At the r2SCAN meta-GGA level, Mg2Cu [I4/mcm] shows a magnetization M of 0.00 μB/atom.
Experiment gives Ba2FeMoO6 (Fm-3m) a saturation moment per atom of 0.37 μB (polycrystal, 8 K, SQUID magnetometry). According to r²SCAN+U, barium iron molybdate (Ba₂FeMoO₆) [#139] has a magnetization M of 0.00 μB/atom.
At the DFT (PBE) level, MnSbS [#14] (nonmagnetic calculation) shows a ρ_calc of 6.71 g/cc, a cohesive energy Ec of 3.51 eV atom⁻¹ and a DOS at EF of 0.55 per eV per atom.
Measurements on HgWO4 (monoclinic, C2/c) find a density of 9.212 g/cm³. At the r²SCANh level, mercury tungstate (HgWO₄) [#30] shows a theoretical smallest direct gap of 3.60 eV and a ρ_calc of 9.67 g/cc.
At the r2SCAN meta-GGA level, BaMnRuAs₂ [#123] shows a ρ_calc of 6.56 g/cc, an E_compound − E_competing phases of 1 meV atom⁻¹, a cohesive energy Ec of 4.36 eV atom⁻¹ and a DOS at EF of 0.22 per eV per atom.
Measurements on K2NaMoF6 (Fm-3m) find a density of 3.2 g/cm³ (elpasolite, powder). According to r2SCAN meta-GGA, K₂NaMoF₆ [#225] has a ρ_calc of 3.39 g/cc, an E_compound − E_competing phases of 7 meV atom⁻¹ and a cohesive energy Ec of 4.30 eV atom⁻¹.
According to HSE06 hybrid DFT, Tl₃CdSbO₅ [#12] has a theoretical smallest direct gap of 2.35 eV.
According to r2SCAN meta-GGA, Lu₂AuO₂I₃ [#2] has a magnetization M of 0.00 μB/atom.